Q: What does DFT (r2SCAN) give for Ti5Ge2Sb in I4/mcm?
A: The density of states within about 0.4 eV of the Fermi energy is 0.945 states/eV per atom.

Q: What does DFT (r2SCAN) give for hafnium on the copper site (Hf_Cu) in chalcopyrite CuBSe2 (1 of 8 replaced)?
A: The theoretical largest gap near E_F is 1.067 eV and the theoretical ε(lowest unoccupied) − ε(highest occupied) is 0.000 eV.

Task: estimate the hybrid DFT (HSE06) result for Au substituting for Mo in β-MoB in Cmcm (7.14% Au).
Answer: density of states within about 0.4 eV of the Fermi energy 0.325 states/eV per atom

Task: estimate the MGGAC result for fluorite-type In2Au.
Answer: density of states within about 0.2 eV of the Fermi energy 0.333 states/eV per atom and ⟨v_F⟩ 12.39 10⁵ m/s

Task: estimate the hybrid DFT (HSE06) result for a (10-10)-oriented Al6RhGe2 surface in P-62m (11.6 Å thick film) (remark: doubtful: it includes the strain energy of another functional's geometry).
Answer: surface energy γ 0.8 J m-2

Q: What does hybrid DFT (HSE06) give for aluminum on the silicon site (Al_Si) in Mo2CeCSi2 in P4/mmm (1 of 8 replaced)?
A: The substitution energy E_sub is 0.6 eV.

Task: estimate the HISS result for V3Mg2O8 in C2/m.
Answer: largest single-site spin moment (m_max) 0.843 Bohr magnetons

Task: estimate the HSE12s result for the (110) surface of ScCr2Te4 in C2/m (11.3 Å film).
Answer: magnetization M 1.0 μB per atom

When Hg3Ce (P63/mmc) is measured, a = 6.755 Å (Ni3Sn type).
Task: estimate the DFT-PBEsol result for Hg3Ce in P6_3/mmc.
Answer: a 6.684 Å, unit-cell edge length c 4.922 Å, crystal density 12.94 g cm⁻³, mean nearest-neighbor separation 3.114 Å and minimum interatomic distance 3.100 Å

In the lab, TiO2 (phase not stated) shows an electron affinity of 4.8 eV (single crystal, (110) face, derived from measured work function minus bulk Fermi level depth, UPS and conductivity).
Q: What does HISS give for a (110)-oriented titanium dioxide-II surface (10.5 Å thick film)?
A: The conduction band minimum below the vacuum level is 4.0 eV.

Q: What does DFT-PBEsol give for Cu2SiTe3 in Fdd2?
A: The shear modulus (VRH average) is 25.29 GPa, the VRH Young's modulus is 66.58 GPa, the ν (Hill average) is 0.316, the longitudinal acoustic velocity (polycrystalline average) is 4.013 km s⁻¹, the S-wave velocity of the polycrystalline material is 2.080 km s⁻¹ and the Debye temperature from elastic wave velocities is 235.6 K.

Task: estimate the PET-OMAD-S (machine-learned potential) result for a (110)-oriented In2AgCa3 surface in P4/mmm (13.1 Å thick film).
Answer: surface energy γ 0.6 J m-2

Q: What does rev-vdW-DF2 give for Au2Ca2PSb in P3m1?
A: The theoretical bandgap is 0.0 eV.

Q: What does hybrid DFT (HSE06) give for the neutral arsenic vacancy (V_As) (next to 2 B and 2 Ga) in Ga3B2As5 in Imm2 (50-atom cell, μ_i = μ_i(pure element)) (remark: doubtful: it includes the strain energy of another functional's geometry)?
A: The formation enthalpy is 3.3 eV.

Q: What does DFT (r2SCAN) give for the neutral iridium vacancy (V_Ir) (site 2 of 3) in Ir5Ta3 in Cmmm (32-atom cell, Ir-rich growth conditions)?
A: The formation enthalpy is 3.0 eV.

Experiment gives SrSiO3 (P-1) a = 6.874, b = 6.894, c = 9.717 Å (on the paper's own axes).
Task: estimate the DFT (r2SCAN) result for SrSiO3 in P-1.
Answer: a 6.954 Å, unit-cell parameter b 6.966 Å and unit-cell edge length c 9.711 Å